DFT (PBE) gives KSi$_{2}$P$_{3}$ in C2/c an E$_{form}$ of -0.4 eV per atom. hybrid DFT (HSE06) gives iron bromide (FeBr$_{2}$) in P-3m1 (on the r2SCAN+D3 structure) (remark: D3 may have made this false; on the structure from r²SCAN+D3) an optical permittivity ε$_{opt}$ of 3.95. r2SCAN+rVV10 predicts that lithium ytterbium tungsten oxide (LiYbW$_{2}$O$_{8}$) in P2/c has an Yb spin magnetic moment m$_{s}$ of 0.94 μB. PBE0 gives alpha-Ta$_{5}$Si$_{3}$ in I4/mcm a length of lattice vector a of 6.510 Å and a unit cell dimension c of 11.887 Å. In experiments on it, a = 9.88 Å (T1, tetragonal). DFT (PBE) gives Tl2TeBr6 in P4/mnc a cell volume per atom of 36 Å³ per atom. When it is measured, the volume is 33.10 Å³/atom (diffraction). RPBE gives Sr$_{3}$Cu$_{2}$Sc$_{2}$O$_{5}$S$_{2}$ in I4/mmm a theoretical minimum direct energy gap of 1.56 eV. When it is measured, the band gap is 3.14 eV (undoped). r2SCAN+D3 predicts that tetragonal YPO$_{4}$ has a theoretical minimum direct energy gap of 6.84 eV. In the lab, YPO4 (I41/amd) shows an optical gap of 8.55 eV (powder, 7 K, exciton peak in VUV luminescence excitation spectrum). revPBE+D3 predicts that tantalum nickel sulfide (Ta$_{2}$NiS$_{5}$) in Cmcm has a length of lattice vector a of 3.350 Å, a length of lattice vector b of 11.631 Å and a unit cell dimension c of 14.945 Å. Measurements on it find a = 3.415, b = 12.146, c = 15.097 Å (orthorhombic, earlier experimental structure determination, on the paper's own axes). r2SCAN0 gives chalcopyrite LiGaTe$_{2}$ an E$_{form}$ of -0.8 eV per atom. r2SCANh predicts that Al has a length of lattice vector a of 3.985 Å. Measurements on it find a = 4.05 Å. MS2 gives intermetallic Ni$_{2}$ZrSn in Fm-3m a length of lattice vector a of 6.266 Å. In the lab, it shows a = 6.266 Å (diffraction). r2SCAN+rVV10, corrected for spin-orbit coupling gives intermetallic Zr$_{5}$Sn$_{3}$ in P6$_{3}$/mcm an E$_{form}$ of -0.7 eV per atom. In the lab, it shows a formation enthalpy of -0.738 eV per atom. HSEsol gives beta-CdP2 in P43212 a theoretical band gap of 2.1 eV. When it is measured, the band gap is 2.02 eV (single crystal, 293 K). vdW-DF-cx predicts that intermetallic YNiAl in P-62m has a length of lattice vector a of 6.889 Å and a unit cell dimension c of 3.884 Å. Experimentally, it has a = 7.045, c = 3.845 Å (hexagonal ZrNiAl type, 300 K, powder XRD). r2SCAN0 predicts that potassium niobium sulfide (K$_{4}$Nb$_{2}$S$_{11}$) in Pca2$_{1}$ has a theoretical minimum direct energy gap of 3.21 eV. RPBE predicts that intermetallic LaIn$_{3}$ in Pm-3m has an E$_{form}$ of -0.5 eV per atom. In the lab, LaIn3 (Pm-3m) shows a formation enthalpy of -49.94 kcal/mol (AuCu3 type, 298 K, DTA).